First-principles data

1. MgCuInTeS2 (Cm): HISS volume 25 Å³/atom
2. Zr3S5Te (P3m1), uniaxial strain ∥ [11-20]: +1.5%: HSE06+D3(BJ) volume 23 Å³/atom
3. silicon dioxide (SiO2) (I-42d): SCAN+rVV10 volume 15 Å³/atom; vs experiment: SiO2 (P3121): volume 12.62 Å³/atom (diffraction)
4. stannic oxide (SnO2) (C2/m): r²SCAN volume 14 Å³/atom; vs experiment: SnO2 (P42/mnm): volume 11.92 Å³/atom (diffraction)
5. fcc lanthanum (Fm-3m): GGA-PBEsol volume 34 Å³/atom; vs experiment: volume 37.13 Å³/atom (diffraction)
6. Pb2GeSSe2 (I4mm): HSE volume 28 Å³/atom
7. Zr2TeSe (Imma): vdW-DF3-opt1 volume 23 Å³/atom
8. ordered PtS0.75Se1.25 (P3m1), +1% (0001) biaxial strain: rVV10 volume 21 Å³/atom
9. BeZnTe2 (R3m), +1.5% biaxial strain in the (0001) plane: r²SCAN volume 26 Å³/atom
10. CoPt (Pmma): r2SCAN-L volume 13 Å³/atom; vs experiment: CoPt (P4/mmm): volume 13.34 Å³/atom (diffraction)
11. CaTiV2O8 (I-4m2): GGA-PBEsol volume 12 Å³/atom
12. Cd2Nb2S7 (C2/m): GGA-PBEsol volume 26 Å³/atom
13. Ca6Pd2SbAu3 (Immm): MACE-MPA-0 (machine-learned potential) volume 24 Å³/atom
14. ordered MoAs0.5P0.5 (Pmn21): r²SCAN volume 15 Å³/atom
15. ordered Mg0.5Zn0.5Lu (Fm-3m): optB86b-vdW volume 23 Å³/atom
16. Al2PSb (P3m1), +3% uniaxial strain along [11-20]: PET-OMat-S (machine-learned potential) volume 26 Å³/atom
17. BePb4S5 (Immm): GGA-PBEsol volume 23 Å³/atom
18. beta-gallium(II) sulfide (P63/mmc): rVV10 volume 22 Å³/atom; vs experiment: volume 21.57 Å³/atom (diffraction)
19. ordered Sc0.5Ga0.5N (Cm): HISS volume 12 Å³/atom
20. Ca7Be (P-6m2): PET-OMAD-S (machine-learned potential) volume 35 Å³/atom
21. LuSi2NbO8 (I-4m2): r²SCAN volume 11 Å³/atom
22. ilmenite-type zinc metastannate, +3% (0001) biaxial strain: r²SCAN volume 12 Å³/atom
23. MgZr3 (P-6m2): HISS+SOC volume 24 Å³/atom
24. MoSi2-type Ti2Zn: SevenNet-l3i5 (machine-learned potential) volume 16 Å³/atom
25. cadmium selenide (CdSe) (P3121): SOGGA volume 24 Å³/atom; vs experiment: CdSe (P63mc): volume 28.05 Å³/atom (diffraction)
26. ordered Zn0.2Hg0.8Se0.4Te0.6 (I-4m2): HISS volume 31 Å³/atom
27. barium zincate (BaZnO2) (P3121), uniaxial strain ∥ [1-100]: -3%: r²SCAN volume 17 Å³/atom; vs experiment: unstrained BaZnO2 (P3121): volume 17.00 Å³/atom (diffraction)
28. molybdenum(VI) tetrachloride oxide (MoOCl4) (I4): HSE06+D3(BJ) volume 23 Å³/atom
29. TiGe (Immm): GGA-PBEsol volume 17 Å³/atom
30. nickel trifluoride (NiF3) (Pm-3m): PBEsol+U volume 13 Å³/atom
31. GaAl2P3 (Imm2): GGA-PBEsol volume 20 Å³/atom
32. MgRuNiAl (F-43m): r²SCAN volume 13 Å³/atom